First-principles data

r²SCAN gives Zr5N2 (C2/c, No. 15) a computed energy gap of 0.00 eV.
HSE gives MgSnAsP (I212121) a computed energy gap of 1.67 eV.
DD-RSH-CAM with spin-orbit coupling predicts that BiAl7Si16O42(O2)3 (P1, No. 1) has a computed energy gap of 6.37 eV.
HSE predicts that Hg2CdTe2S (P3m1, No. 156) has a computed energy gap of 0.17 eV.
GW (G0W0@r2SCAN) gives cubic MoF6 (start: r²SCAN) a computed energy gap of 8.85 eV.
HSE06 with spin-orbit coupling predicts that ZnTeO4 (P2/c, No. 13) has a computed energy gap of 2.89 eV.
HSE predicts that Tl2SnAs2Se6 (P-3) has a computed energy gap of 1.06 eV. Experimentally, it has a band gap of 1.08 eV (powder, diffuse reflectance).
HSE06 with spin-orbit coupling gives LaTl2Bi2 (Cmcm, No. 63) a computed energy gap of 0.00 eV.
QSGW gives Hg3CdSe4 (Pmn21, No. 31) a computed energy gap of 0.51 eV.
HSE predicts that DyAlO3 perovskite (remark: 4f levels left out) has a computed energy gap of 7.46 eV.
HSE gives BaY6Si3B6O24F2 (P3m1, No. 156) a computed energy gap of 7.10 eV.
HSE gives Ba3Ho4O9 (R32, No. 155) (remark: 4f levels left out) a computed energy gap of 4.77 eV.
HSE gives Ag2HgSnSe4 (I-42m, No. 121) a computed energy gap of 0.38 eV.
r2SCAN+rVV10 predicts that Ge5SeS4 (C2/m) has a computed energy gap of 0.00 eV.
r²SCAN predicts that Ga2AlAsTe3 (P1) has a computed energy gap of 1.29 eV.
HSE predicts that Nd(HCO2)3 (R3m) (remark: 4f levels left out) has a computed energy gap of 6.01 eV.